Simulation summary

According to DFT (r2SCAN), Ga4AlAs5 in R3m has a length of lattice vector a of 4.009 Å and a c of 49.08 Å.

According to DFT (PBE), Zr on the Ti site (ZrTi) in corundum-type Ti2O3 (25% Zr-doped) has a length of lattice vector a of 5.218 Å, a c of 14.24 Å, an average distance from the dopant site to its 6 nearest neighbors of 2.152 Å and a change in average atomic volume of 6.105 %.

At the DFT (r2SCAN) level, Ga3P2As in No. 8 shows a length of lattice vector a of 12.95 Å, a unit-cell parameter b of 3.905 Å and a c of 11.04 Å.

At the DFT (PBE) level, monoclinic Ga2S3 shows a length of lattice vector a of 11.44 Å, a unit-cell parameter b of 6.550 Å and a c of 7.126 Å. When Ga2S3 (Cc) is measured, a = 11.117 Å (monoclinic ordered metal-deficient zinc blende, Cc setting, powder XRD, on the paper's own axes).

According to r2SCAN+rVV10, As on the Se site (AsSe) (site 2 of 3) in ordered GeS0.5Se0.5 in No. 6 (12.5% As-doped) has a length of lattice vector a of 4.445 Å, a unit-cell parameter b of 7.361 Å, a c of 10.82 Å, an average distance from the dopant site to its 3 nearest neighbors of 2.513 Å and a change in average atomic volume of -1.653 %.

At the DFT (PBEsol) level, Cd on the In site (CdIn) in Al2Ga3InN6 in No. 115 (sublattice concentration 1/4) shows a length of lattice vector a of 3.193 Å, a c of 13.75 Å, an average distance from the dopant site to its 4 nearest neighbors of 2.190 Å and a change in average atomic volume of 0.088 %.

According to PBE+D3(BJ), V substituting for W (site 1 of 2) in TaW2ReSe8 in Pmm2 (1 in 4) has a length of lattice vector a of 3.335 Å, a unit-cell parameter b of 12.42 Å, a c of 5.726 Å, an average distance from the dopant site to its 6 nearest neighbors of 2.501 Å and a change in average atomic volume of -0.212 %.

At the DFT (PBEsol) level, ordered PbSe0.6Te0.4 in No. 12 shows a length of lattice vector a of 7.638 Å, a unit-cell parameter b of 4.410 Å and a c of 18.17 Å.

According to DFT (PBEsol), Si on the Ge site (SiGe) (next to 5 Ge, 3 Nb and 2 Ta) in NbTa2Ge6 in No. 21 (16.7% Si-doped) has a length of lattice vector a of 4.911 Å, a unit-cell parameter b of 8.499 Å, a c of 6.724 Å, an average distance from the dopant site to its 10 nearest neighbors of 2.750 Å and a change in average atomic volume of -1.555 %.

According to DFT (PBEsol), FePd2Ni4 in C2/m has a length of lattice vector a of 8.503 Å, a unit-cell parameter b of 2.592 Å, a c of 7.547 Å, a volumetric mass density of 10.08 g cm⁻³, an average nearest-neighbor distance ⟨dNN⟩ of 2.479 Å and a lattice parameter β (conventional cell) of 94.31 °.

At the DFT (r2SCAN) level, Cu on the Mn site (CuMn) in MnRb2S2 in No. 72 (sublattice concentration 1/6) (remark: not the ground state) shows a length of lattice vector a of 6.986 Å, a unit-cell parameter b of 13.31 Å, a c of 6.357 Å, an average distance from the dopant site to its 4 nearest neighbors of 2.378 Å and a change in average atomic volume of -1.461 %.

According to DFT (PBE), Sb on the Si site (SbSi) (site 1 of 3) in moissanite-6H (SiC) (5.56% Sb-doped) has a length of lattice vector a of 3.120 Å, a c of 15.32 Å, an average distance from the dopant site to its 4 nearest neighbors of 2.100 Å and a change in average atomic volume of 2.545 %.